Calculated properties

According to r²SCAN+U, Cs$_{2}$Ba$_{2}$V$_{3}$F$_{12}$ (R$\bar{3}$m, No. 166) has an enthalpy of formation of -3.32 eV/atom.

At the HSE06 level, Ba2CuO2Cl (R-3m) shows a theoretical minimum vertical gap between the valence and conduction bands of 3.89 eV.

At the r2SCAN level, Tm5Re2O12 (C2/m) shows a volume of 12.5 Å³/atom. In experiments on Tm5Re2O12 (C2/m), the volume is 13.16 Å³/atom (293 K, diffraction).

At the r2SCAN level, Cu$_{2}$MnVS$_{4}$ (Pm, No. 6) shows a site magnetic moment (max.) of 3.72 μ_B, a magnetisation μ$_{0M}$ of 0.00 T, a magnitude of the spin polarisation of the Fermi-level density of states of 0.0 % and an energetic preference for ferromagnetism over the lowest-lying alternative ordering of -28 meV per magnetic atom.

According to r²SCAN+U+rVV10, Na$_{3}$Mn$_{2}$FeO$_{6}$ (C2/m, No. 12) has an enthalpy of formation of -1.95 eV/atom.

At the vdW-DF3-opt2 level, KAgO (Cmme, No. 67) shows a volume of 19.9 Å³/atom. Experimentally, KAgO (I-4m2) has a volume of 22.20 Å³/atom (diffraction).

According to r2SCAN, BaReO$_{3}$Cl$_{3}$ (P2$_{1}$, No. 4) has an enthalpy of formation of -2.01 eV/atom.

According to G₀W₀@r²SCAN, LuHfTaO$_{6}$ (Cc, No. 9) has a minimum direct gap from r²SCAN-based G₀W₀ of 5.93 eV and an energy difference between the lowest direct and fundamental quasiparticle gaps (G₀W₀, r²SCAN starting point) of 0.14 eV.

According to HSE06, BaCdOSe (P6$_{3}$mc, No. 186) has a theoretical minimum vertical gap between the valence and conduction bands of 2.66 eV.

According to r²SCAN+rVV10, K$_{2}$PdF$_{4}$ (P4/mmm, No. 123) has a calculated density of 3.51 g/cm3, a formation energy ΔE$_{cp}$ relative to the most competing phases of -23 meV/atom and a crystal binding energy relative to isolated atoms of 3.81 eV/atom.

According to optB86b-vdW, KTlF$_{4}$ (I4$_{1}$/amd, No. 141) has a magnetic moment of 0.00 μ_B/atom.

At the r²SCAN+U level, Hg2MnF6 (I4/m) shows a calculated density of 4.96 g/cm3 and a formation energy ΔE$_{cp}$ relative to the most competing phases of 157 meV/atom.